DFT results

PET-OMat-S (machine-learned potential) predicts that chalcopyrite cadmium tin arsenide (I-42d) (-0.5% biaxial strain in the (100) plane) (remark: without LO-TO splitting) has a maximum zone-center phonon frequency (no LO-TO splitting) of 212 cm⁻¹. PBEsol predicts that YInO2S (P4mm) (remark: without LO-TO splitting) has a maximum zone-center phonon frequency (no LO-TO splitting) of 546 cm⁻¹. optB88-vdW gives Ruddlesden-Popper F7K3Zn2 (+1.6% biaxial strain in the (100) plane) an E(ε) − E(0) of 2.865 meV per atom and a mean in-plane normal stress in the tension-positive convention of 1.759 GPa. PBEsol predicts that AgCuGeHgTe4 (I-4) (remark: without LO-TO splitting) has a maximum zone-center phonon frequency (no LO-TO splitting) of 215 cm⁻¹. LDA predicts that CGa2O (I-42d) has a calculated minimum direct band gap of 1.746 eV. PET-OMat-S (machine-learned potential) predicts that calcium magnesium germanide (CaMgGe) (P4/nmm) has a compression modulus of 43 GPa. SevenNet-0 (machine-learned potential) predicts that intermetallic Au4Al3 (I4/mmm) has an enthalpy of formation of -0.3 eV/atom. PET-OMAD-S (machine-learned potential) gives strontium yttrium scandium telluride (SrYScTe4) (P2/m) (+2.4% biaxial strain in the (001) plane) (remark: without LO-TO splitting) a maximum zone-center phonon frequency (no LO-TO splitting) of 209 cm⁻¹. r²SCAN gives Ba5Se4Te (Immm) a total (electronic + ionic) dielectric constant of 13. r²SCAN predicts that Cd2Hg2S3Te (Pc) has an average distance from Hg to its 4 nearest neighbors of 2.639 Å and an average distance from Cd to its 4 nearest neighbors of 2.623 Å. r²SCAN gives CaC4Se4 (I41/amd) (remark: without LO-TO splitting) a maximum zone-center phonon frequency (no LO-TO splitting) of 2129 cm⁻¹. HSE06 gives cerium iron cobalt phosphide (Ce2Fe3CoP4) (C222) (remark: doubtful) a DOS near EF (about ±0.4 eV) of 0.425 states/eV per atom. PBEsol gives intermetallic SrMgAg5 (I-4m2) (-0.75% uniaxial strain along [001]) a DOS near EF (about ±0.2 eV) of 0.392 states/eV per atom, an E(ε) − E(0) of 0.350 meV per atom and a uniaxial tensile stress (negative in compression) of -0.785 GPa. PET-OMat-S (machine-learned potential) predicts that BaGe2SiZn (I4mm) has a volume per atom of 22 Å³ per atom. LDA gives V3NbC2N2 (Pmm2) (remark: doubtful: it includes the strain energy of another functional's geometry) an enthalpy of formation of -0.9 eV/atom. HSE06 gives sodium copper carbide (NaCuC2) (P4/mmm) (remark: without LO-TO splitting) a maximum zone-center phonon frequency (no LO-TO splitting) of 2047 cm⁻¹. PBEsol predicts that TaWN2 (P-6) has a DOS near EF (about ±0.4 eV) of 0.453 states/eV per atom. rigid-ion Morse (force field) predicts that calcium zirconate (R-3) has a volume per atom of 14 Å³ per atom. As measured, CaZrO3 (Pm-3m) has a volume of 12.99 Å³/atom (diffraction). PBEsol predicts that C4Cr2MoSi (P3m1) (on the lattice of Ti2SiMoC4) has a net magnetization of 0.5 μ_B/atom. rSCAN predicts that intermetallic Y4AgIn (P4/mmm) (remark: doubtful: it includes the strain energy of another functional's geometry) has an enthalpy of formation of -0.3 eV/atom. WC predicts that calcite-type magnesium carbonate has a directionally averaged hole effective mass (harmonic mean) of 2.931 m0. SOGGA gives niobium cadmium chloride (Nb2CdCl6) (C2/m) (remark: doubtful: it includes the strain energy of another functional's geometry) an enthalpy of formation of -1.1 eV/atom. r²SCAN predicts that wurtzite cadmium sulfide has a volume per atom of 25 Å³ per atom. When it is measured, the volume is 25.12 Å³/atom (diffraction). PBEsol gives B5N2P2As (R3m) (remark: without LO-TO splitting) a maximum zone-center phonon frequency (no LO-TO splitting) of 995 cm⁻¹. LDA predicts that hafnium ditelluride (P-3m1) has a volume per atom of 28 Å³ per atom. r2SCAN+SOC predicts that intermetallic MoRuRhPt (Pmmm) has a volume per atom of 14 Å³ per atom. HSE06 predicts that Cd3HgSSeTe2 (Cm) (remark: doubtful: it includes the strain energy of another functional's geometry) has an energy of mixing ΔE_mix (reference states: Cd4SSeTe2 and Hg4SSeTe2, both in space group P-42m) of 2.476 meV per atom. SevenNet-l3i5 (machine-learned potential) gives intermetallic MgTiIrGa (F-43m) an enthalpy of formation of -0.5 eV/atom. PBEsol gives intermetallic ScRhCu4 (F-43m) a polarization-averaged intraband plasma energy of 3.815 eV, a direction-averaged ρλ of 12.65 10⁻¹⁶ Ω m², a Poisson's ratio (Hill) of 0.329, a longitudinal sound velocity vl (polycrystalline) of 5.361 km s⁻¹, a polycrystalline shear wave velocity of 2.707 km s⁻¹ and a Debye temperature derived from elastic moduli of 384.4 K. PET-OMAD-S (machine-learned potential) predicts that cesium yttrium sulfide (CsYS2) (R-3m) has a volume per atom of 28 Å³ per atom. SevenNet-l3i5 (machine-learned potential) gives cobalt niobium silicide (Co2NbSi2) (I4/mmm) (+1.6% biaxial strain in the (100) plane) (remark: without LO-TO splitting) a maximum zone-center phonon frequency (no LO-TO splitting) of 554 cm⁻¹. HSE06 gives Ag2InGaSeTe3 (P1) (at 6 GPa) (remark: doubtful: this method may have relaxed the cell to another structure than the given one) a volume per atom of 28 Å³ per atom.